DFT results

We ran PBEsol on Cu₂Al₂Te₃S [C2, no. 5] (in the Cu₂Ga₂Te₃S lattice) and found that its calculated minimum direct band gap is 0.985 eV. We ran GLLB-SC on zinc-blende CdTe [F-43m] (+1% uniaxial strain along [111]) and found that its calculated minimum direct band gap is 1.285 eV. In experiments on unstrained CdTe (F-43m), the band gap is 1.44 eV (298 K). When La₂HfZrO₇ [Cm, no. 8] (under an applied pressure of 10 GPa) is calculated with PBEsol, the calculated minimum direct band gap is 3.144 eV. We ran LDA on β-Si3N4 [P63/m] (+0.5% biaxial strain in the (0001) plane) and found that its calculated minimum direct band gap is 4.427 eV. As measured, unstrained Si3N4 (cubic spinel, Fd-3m) has a band gap of 4.8 eV (powder, soft X-ray absorption and emission spectroscopy). When Au8SF6 [R-3] is calculated with B3LYP+SOC, the calculated minimum direct band gap is 1.784 eV. When ZnS [P3m1, no. 156] is calculated with r2SCAN+D3(BJ)-ATM, the calculated minimum direct band gap is 2.767 eV. In the lab, ZnS (zincblende, F-43m) shows a band gap of 3.54 eV (300 K, direct). We ran r2SCAN on Rb₂CsKAg₄S₄ [C2/m, no. 12] (biaxially strained by +2% in the (100) plane) and found that its calculated minimum direct band gap is 0.810 eV. When BiAlO3 [Cm] (on the lattice of BiGaO3) is calculated with AK13, the calculated minimum direct band gap is 4.059 eV. When AgLiHgSiS4 [I-4] (on the lattice of AgLiHgSiSe4) is calculated with PBEsol, the calculated minimum direct band gap is 0.929 eV. We ran GW (G0W0 from PBE) on KLiSe [P4/nmm, no. 129] and found that its calculated minimum direct band gap is 4.272 eV. When In5Ga2P5As2 [R3m] (at 3 GPa) is calculated with HSE06, the calculated minimum direct band gap is 1.048 eV. We ran LDA on Cu2CdSiS2Te2 [C2] (+2% uniaxial strain along [001]) and found that its calculated minimum direct band gap is 0.581 eV.